With r2SCAN+D4, we obtain for O23Se3U3V2 in C2, No. 5 a net magnetization of 0.00 μB/atom.
With r2SCAN, we obtain for OTi4 in Pmmm, No. 47 a net magnetization of 0.00 μB/atom.
With r2SCAN+rVV10, we obtain for Hf11N12 in R-3m an enthalpy of formation of -1.93 eV atom⁻¹.
Calculations on Pd3Tl3Bi4 in I-43d with r2SCAN+rVV10 yield a V/N of 25.0 Å3/atom.
Calculations on AlPa2TaN6 in P21/c with r2SCAN yield a rigidity modulus of 120 GPa and a Young's modulus of elasticity of 309 GPa.
Calculations on NaCl-type CHf with r2SCAN yield a ρ of 12.66 g/cc, an E_hull (compound itself excluded from the hull) of -79 meV/atom, a cohesion energy of 8.07 eV atom⁻¹ and a DOS at the Fermi level of 0.12 per eV per atom. Measurements on it find a density of 12.67 g/cm³ (NaCl type, X-ray density) and a cohesive energy of 8.05 eV per atom (cubic, atomization energy from thermochemical data at 298 K).
With HSE06, we obtain for Cu8Mo3O20S in Pm, No. 6 a maximum atomic magnetic moment μ_max of 0.76 Bohr magnetons, a saturation magnetization of 0.05 T and an energy change from FM to the most stable non-FM ordering of -3 meV per magnetic atom.
With HSE06, we obtain for Li4TeO5 in P-1 a theoretical smallest direct gap of 5.22 eV, a ρ of 4.28 g/cc and an E_hull (compound itself excluded from the hull) of -34 meV/atom.
With r2SCAN+rVV10, we obtain for beta-Ge2Mo(110) surface an E_surf of 2.15 J m⁻².
With r2SCAN+U, we obtain for CuLiO4V in Imma, No. 74 a bulk modulus of 103 GPa.
With r2SCAN, we obtain for BaCaLi4N6Si2Sr in C2, No. 5 a net magnetization of 0.00 μB/atom.
Calculations on Al5As3Se3(210) surface in Pmc2_1, No. 26 with r2SCAN+rVV10 (remark: perhaps lowered by a distortion) yield an E_surf of 0.73 J m⁻².
Calculations on Bi2Cu2O4Pb2SeTe in P4mm, No. 99 with r2SCAN+rVV10 yield an enthalpy of formation of -0.89 eV atom⁻¹.
With r2SCAN+rVV10, we obtain for RbScTe2 in R-3m, No. 166 (NM calculation) a V/N of 33.8 Å3/atom.
With r2SCAN, we obtain for Au14In3LiZn10 in P1, No. 1 a rigidity modulus of 24 GPa and a Young's modulus of elasticity of 68 GPa.
Calculations on Ge3Sc2Zr(230) surface in Pnma, No. 62 with r2SCAN yield an E_surf of 1.09 J m⁻².
Calculations on As2HfMg in R-3m, No. 166 with r2SCAN yield a V/N of 20.5 Å3/atom.
Calculations on GaAlSe3 in R3m with r2SCAN+rVV10 yield a ρ of 4.85 g/cc, an E_hull (compound itself excluded from the hull) of 11 meV/atom and a cohesion energy of 3.81 eV atom⁻¹.
Calculations on A15 Mo3Sn(100) surface (slab: large) with RPBE yield a DFT-RPBE adsorption energy E_ads of N of -1.19 eV, a DFT-RPBE adsorption energy E_ads of O of -1.33 eV and a RPBE adsorption energy difference E_ads(N) − E_ads(O) of 0.15 eV.
With HSE06, we obtain for ScAl7O12 in Pc a theoretical bandgap energy of 7.21 eV.
Calculations on alpha-MoO4Zn with DD-RSH-CAM with spin-orbit coupling yield a theoretical energy by which the lowest direct gap exceeds the band gap with the DD-RSH-CAM functional of 0.04 eV.
With r2SCAN, we obtain for Al2As2TeZn in Pmn2_1, No. 31 a ρ of 4.46 g/cc, an E_hull (compound itself excluded from the hull) of 29 meV/atom and a cohesion energy of 3.36 eV atom⁻¹.
Calculations on CrLu2O6 in P2_12_12_1, No. 19 with HSE06 yield a theoretical bandgap energy of 2.10 eV.
With r2SCAN, we obtain for SrNiO2 in Cmcm (no spin) a theoretical smallest direct gap of 0.82 eV.
With r2SCAN+U, we obtain for AlMg8O32V15 in R-3m, No. 166 a net magnetization of 0.00 μB/atom.
Calculations on a dilute Ir solute in Ru7IrB16 in Pmm2 with r2SCAN yield a dopant solution energy of -0.32 eV, a dopant solution enthalpy ΔH_sol at the solid solubility limit of 0.21 eV, a dopant relaxation volume of 1.2 Å^3 and a dopant–vacancy binding energy of 0.54 eV.
With G0W0 from r2SCAN, we obtain for BiLi2O6Ta in P2/c, No. 13 a theoretical Eg (G0W0) of 3.54 eV.
Calculations on AuBr32Cl16Sr16Tl15 in P1, No. 1 with HSE06 yield a theoretical bandgap energy of 4.37 eV.
Calculations on IInTe in P2_1/c, No. 14 with r2SCAN+rVV10 yield an enthalpy of formation of -0.53 eV atom⁻¹.
With r2SCAN, we obtain for B2 RuV (NM calculation) a V/N of 13.3 Å3/atom. When RuV (Pm-3m) is measured, the volume is 13.50 Å³/atom (diffraction).
With r2SCAN+rVV10, we obtain for GdPS23Sc23Te12 in Pm, No. 6 an enthalpy of formation of -1.89 eV atom⁻¹.
With r2SCAN, we obtain for In2N7Ti6 in P-3m1, No. 164 an enthalpy of formation of -1.55 eV atom⁻¹.